DFT results

Q: What does r²SCAN give for ZnNiBa6 (P-31c, No. 163)?
A: The ρ is 3.791 g/cm^3, the mean NN distance is 3.139 Å, the cell parameter a is 7.919 Å, the unit cell dimension c is 15.29 Å and the ⟨d⟩ from the Zn site to its 6 NNs is 3.380 Å.

Task: estimate the HSE result for NiPt2Zr3Ge3 (P3m1, No. 156) ((11-20)-plane biaxial strain: +0.5%).
Answer: ε_zz (z normal to the (11-20) plane) -0.398 %

Q: What does r²SCAN give for yttrium fluoroselenide (YSeF) (P6_3/mmc, No. 194) (fixed YSF cell)?
A: The electron effective mass m* is 0.57 mₑ.

Task: estimate the GGA-PBEsol result for SnMg2Se4 (Fd-3m, No. 227).
Answer: formation energy per atom -0.8 eV/atom

Task: estimate the r2SCAN+D3(BJ) result for C4Cl3CoO4Ge (R3, No. 146) (under 0.5 GPa).
Answer: computed min. direct gap 3.351 eV

Q: What does HSE give for Fe2Ba3O5 (Immm, No. 71)?
A: The highest spin moment of any atom is 3.655 Bohr magnetons.

Task: estimate the HSE result for Zn3Cd2S2Te3 (R3m, No. 160) ((0001)-plane biaxial strain: +1%).
Answer: cell parameter a 4.305 Å, unit cell dimension c 52.15 Å, ρ 5.165 g/cm^3, mean NN distance 2.569 Å, shortest bond length from Te to its first coordination sphere 2.641 Å and longest Te bond length in the first coordination shell 2.808 Å

Task: estimate the GGA-PBEsol result for Li2MgSiS2Se2 (Pm, No. 6) (ordered Pm structure with 58% unlike-atom pairs) (remark: doubtful).
Answer: hole eff. mass (directional harmonic avg.) 1.291 mₑ

Q: What does GGA-PBEsol give for La2ZnMgGe2 (Immm, No. 71)?
A: The softest optical mode frequency at q = 0 (negative if unstable) is 68.44 cm^-1.

Q: What does PET-OMat-S (machine-learned potential) give for ZnIr4Sc3 (R-3m, No. 166)?
A: The B_0 is 165 GPa.

Task: estimate the PET-OMat-S (machine-learned potential) result for MoZr4N5 (R-3m, No. 166) (remark: without LO-TO splitting).
Answer: ω_max(Γ) 524 cm^-1

Q: What does rSCAN give for PtP2O2 (R-3m, No. 166)?
A: The DOS within ~0.2 eV of E_F is 0.248 states/eV per atom.

Task: estimate the HISS result for krypton (Kr) (Im-3m, No. 229) (under 4 GPa).
Answer: computed band gap E_g 9.6 eV
Experimentally, Kr (solid, Fm-3m) at ambient pressure has a band gap of 11.6 eV (single crystal).

Task: estimate the PET-OMat-S (machine-learned potential) result for TiTaCo6 (Fm-3m).
Answer: aggregate compressional wave velocity V_P 5.831 km/s, transverse sound velocity v_t of the polycrystalline aggregate 3.196 km/s and Θ_D (elastic) 466.6 K

Task: estimate the MACE-MPA-0 (machine-learned potential) result for bcc iron ((110)-plane biaxial strain: +2%).
Answer: cell volume per atom 12 Å³/atom
In the lab, unstrained Fe (Im-3m) shows a volume of 11.70 Å³/atom (8 K, diffraction).

Task: estimate the PET-OMAD-S (machine-learned potential) result for Zn3Zr2Hf (P4/mmm, No. 123).
Answer: cell volume per atom 18 Å³/atom

Task: estimate the PBEsol+DMFT result for YReFe4 (F-43m).
Answer: largest persistent d-electron local moment in the paramagnet 1.450 Bohr magnetons, maximum instantaneous local moment of a d shell 2.257 Bohr magnetons and quasiparticle mass renormalisation 2.953

Task: estimate the HSE result for Ga2SSe2 (I4_1md, No. 109) (under 2 GPa).
Answer: computed min. direct gap 2.993 eV and median energy of optical transitions 6.900 eV

Q: What does AM05 give for Co5Sc (P6/mmm, No. 191)?
A: The DOS within ~0.2 eV of E_F is 1.430 states/eV per atom, the spin polarisation in the vicinity of the Fermi level is -76.20 % and the highest spin moment of any atom is 1.572 Bohr magnetons.

Task: estimate the r²SCAN result for Cu6Co3TiZr2 (Fmmm, No. 69) ((001)-plane biaxial strain: +1.6%).
Answer: cell volume per atom 13 Å³/atom

Q: What does r²SCAN give for Mo4V2Ta3 (P-3m1, No. 164) (remark: doubtful)?
A: The DOS within ~0.2 eV of E_F is 0.809 states/eV per atom.

Task: estimate the HSE result for CuCoO4 (Cmmm, No. 65).
Answer: formation energy per atom -0.3 eV/atom

Q: What does MACE-MPA-0 (machine-learned potential) give for Al5NAs2Sb2 (R3m, No. 160)?
A: The C11 is -77.92 GPa, the C12 is 214.8 GPa, the C13 is 52.40 GPa, the C33 is 131.6 GPa and the C44 is 10.71 GPa.

Task: estimate the AM05 result for wurtzite zinc sulfide (P6_3mc, No. 186).
Answer: cell volume per atom 19 Å³/atom
Experimentally, it has a volume of 19.81 Å³/atom (diffraction).